DFT results

- orthorhombic perovskite potassium metaniobate: GGA-PBE (remark: doubtful: it includes the strain energy of another functional's geometry) ΔHf -2.6 eV per atom; vs experiment: formation enthalpy -1336 kJ/mol (orthorhombic perovskite, powder, 298 K, oxide melt solution calorimetry with thermochemical cycle)
- BaSrZrTiO6 in No. 25: SevenNet-l3i5 (machine-learned potential) bulk modulus 130 GPa
- GST-124, 2D sheet: r²SCAN+rVV10 (remark: doubtful) ionization potential (IP) 5.3 eV
- TiF2Br2 in No. 65, +2% equibiaxial strain in (010), other strain components zero: PBE+D3(BJ) mean nearest-neighbour distance 2.155 Å, distance from bromine to the closest atom in its first coordination shell 2.398 Å, d_max from Br to its first coordination shell 2.398 Å
- R8 germanium: GGA-PBE crystal density 5.574 g/cm³, mean nearest-neighbour distance 2.513 Å, lattice constant a 10.02 Å, unit cell dimension c 5.971 Å, shortest interatomic distance involving Ge 2.509 Å; vs experiment: Ge (diamond cubic, Fd-3m): density 5.35 g/cm³ (given as specific gravity)
- Mg5HgSTe2Se3 in No. 8, ε_biax = -2.4% in the (100) plane: GGA-PBEsol lattice constant a 16.21 Å, unit-cell parameter b 4.211 Å, unit cell dimension c 9.979 Å, crystal density 4.256 g/cm³, mean nearest-neighbour distance 2.569 Å, distance from sulfur to the closest atom in its first coordination shell 2.477 Å
- Sn2SiGe7C10 in No. 5: GGA-PBE distance from germanium to the closest atom in its first coordination shell 2.001 Å, d_max from Ge to its first coordination shell 2.026 Å
- Hf3Si3N8 in No. 146: GLLB-SC hole eff. mass (directional harmonic avg.) 2.636 mₑ